First-principles data

At the LDA level, orthorhombic TaVNbCN2 (Amm2) (m/n superlattice, m = 2, n = 2) shows a theoretical band gap of 0.0 eV.

Measurements on MoSeS (P3m1) find an optical gap of 1.68 eV (film, 1 layer, photoluminescence). At the HSE06@PBE level, monoclinic molybdenum sulfide selenide (MoSeS) (Pc) (m/n superlattice, m = 2, n = 2) shows a theoretical band gap of 1.2 eV.

When ThSn3 (Pm-3m) is measured, the band gap is 0 eV (L1_2, a metal, no gap). At the LDA level, AuCu3-type ThSn3 (Pm-3m) shows a theoretical band gap of 0.0 eV.

At the GGA-PBE level, orthorhombic MnNiAs (Pmm2) shows a theoretical band gap of 0.0 eV.

According to HSEsol, orthorhombic FeSeS (Pmn21) has a theoretical band gap of 1.7 eV.

According to HSE, a sheet of GeBrI (double layer, interlayer rotation 180°, I at the Br top site) has a theoretical band gap of 2.6 eV.

According to WC, SnGeS2Se2 (P3m1) (1 + 1 superlattice) (remark: doubtful: the gap is so narrow that the bands may be crossed or inverted) has a theoretical band gap of 0.1 eV.

At the LDA level, a sheet of MnBi2Te4 (2L, parallel, top-layer Te over bottom-layer Bi) shows a theoretical band gap of 0.3 eV.

According to LDA, a sheet of ScBiSe2Te (180°-twisted bilayer with Te directly above non-interfacial Se) has a theoretical band gap of 0.0 eV.

According to GGA-PBEsol, Ti2Pt2SiGe (P-4m2) (2 + 2 superlattice) has a theoretical band gap of 0.9 eV.

According to r²SCAN, MgCdSi2As2P2 (C2) (1 + 1 superlattice) has a theoretical band gap of 1.6 eV.

At the GGA-PBE level, V2TaTiC4 (P2/m) (1 + 1 superlattice) shows a theoretical band gap of 0.0 eV.

According to PW91, a sheet of WSSe (two layers, parallel, S over a hollow) has a theoretical band gap of 1.0 eV.

At the PBE0@PBE level, tetragonal Ca4AsPO (I4mm) (m/n superlattice, m = 1, n = 1) shows a theoretical band gap of 2.8 eV.

According to LDA, monoclinic Be2IBr3 (Cm) has a theoretical band gap of 4.6 eV.

At the HSEsol level, a sheet of gallium selenide (GaSe) shows a theoretical band gap of 2.9 eV.

According to LDA (VWN), a sheet of germanium carbide (GeC) has a theoretical band gap of 2.0 eV.

At the GW (G0W0@PBE) level, hexagonal KGeSb (P63mc) shows a theoretical band gap of 0.4 eV.

At the RPBE level, Li2TaNbO6 (R3) (1 + 1 superlattice) shows a theoretical band gap of 3.6 eV.

At the GGA-PBE level, tetragonal ZnCdS2 (P4/mmm) (m/n superlattice, m = 1, n = 1) shows a theoretical band gap of 0.0 eV.

According to GGA-PBEsol, monoclinic Ga4P2AsSb (Cm) (remark: doubtful: the gap is so narrow that the bands may be crossed or inverted) has a theoretical band gap of 0.0 eV.

At the GGA-PBEsol level, monoclinic Cd2ZnHgS2Se2 (Pm) (m/n superlattice, m = 1, n = 1) (remark: doubtful: the gap is so narrow that the bands may be crossed or inverted) shows a theoretical band gap of 0.1 eV.

At the HSE06@PBE level, tetragonal Al2SbAs (P-4m2) (m/n superlattice, m = 3, n = 3) shows a theoretical band gap of 1.5 eV.

According to PBE+SOC, orthorhombic ZnCdTi2C2Se2 (Pmm2) (m/n superlattice, m = 1, n = 1) has a theoretical band gap of 0.0 eV.